{"formula": "WCo2Ni", "sg": "P4/mmm", "case": "on the lattice of TiCo2Ni", "xc": "r²SCAN", "frequency of the lowest Γ-point optical mode (negative values denote imaginary frequencies) [1/cm]": 129.0}
{"formula": "Al2S2Te", "sg": "I41md", "xc": "GGA-PBEsol", "bulk elastic modulus [GPa]": 28}
{"formula": "RuO2", "sg": "P42/mnm", "xc": "LDA", "mean atomic volume [A^3/atom]": 10.1, "observed": "volume 10.45 Å³/atom (diffraction)"}
{"formula": "Hf2MoRu", "sg": "P4/mmm", "xc": "PET-OMAD-S (machine-learned potential)", "remark": "without LO-TO splitting", "ω_max(Γ) [1/cm]": 194}